Simulation summary

crystal & space group & system & functional & result & measured \\
\hline
orthorhombic PdS2 & Pbca & - & r²SCAN+D4 & formation enthalpy -0.4 eV per atom & formation enthalpy = -81 kJ/mol (298 K, thermochemical tables) \\
α′-NaO5V2 & - & - & B3LYP & theoretical VBM–CBM gap 1.9 eV & optical gap = 0.9 eV (single crystal, 300 K, ellipsometry) \\
cubic Cl3CsSn & - & - & SCAN & formation enthalpy -1.6 eV per atom & - \\
monoclinic CrP4 & C2/c, monoclinic & - & LAK & speed of sound for longitudinal waves 7.74 km/s; S-wave velocity VS 4.80 km/s; θ_Debye 609 K & - \\
alpha-Gd & - & - & r²SCAN0 & C33 74.8 GPa; C44 22.4 GPa; C66 33.9 GPa & C33 = 71.2 GPa (hexagonal, single crystal, 298 K), C44 = 20.77 GPa (quoted from Palmer) \\
triclinic Al4B14Ba6O33 & P-1, triclinic & - & r²SCAN & cohesive energy E_coh 6.59 eV per atom & - \\
monoclinic CeClO4W & Pc, monoclinic & - & HSEsol & theoretical VBM–CBM gap 2.6 eV & - \\
Zr2InC MAX phase & P63/mmc & - & rVV10 & formation enthalpy -0.7 eV per atom & - \\
Ru2VSi & Fm-3m & - & MS2 & spin moment at the V site 0.85 μB & - \\
spinel Cr2HgS4 & - & - & revTPSS & formation enthalpy -0.6 eV per atom & - \\
rhombohedral I3Sb & - & - & PBEsol & volume per atom 41 Å^3/atom & volume = 42.20 Å³/atom (diffraction) \\
K2NiF4-type O4Sr2Ti & - & on the r2SCAN structure & r²SCAN with independent particles and HSE06's gap, at long wavelengths & refractive index (RI) 2.05; Δn 0.0304 & - \\
chalcopyrite CuGaS2 & I-42d, tetragonal & on the r2SCAN+rVV10 structure & r²SCAN & high-frequency dielectric constant 7.41 & electronic permittivity = 6.15 (chalcopyrite) \\
marcasite-type As2Os & - & - & vdW-DF3-opt2 & unit cell dimension a 5.449 angstrom; cell length b 6.227 angstrom; unit cell dimension c 3.036 angstrom & a = 5.412, b = 6.19, c = 3.013 Å (diffraction, on the paper's own axes) \\
rock-salt EuSe & Fm-3m & - & r²SCAN & unit cell dimension a 6.092 angstrom & a = 6.194 Å \\
monoclinic Te3Tl2 & Cc, monoclinic & - & AM05 & volume per atom 34 Å^3/atom & volume = 32.91 Å³/atom (diffraction) \\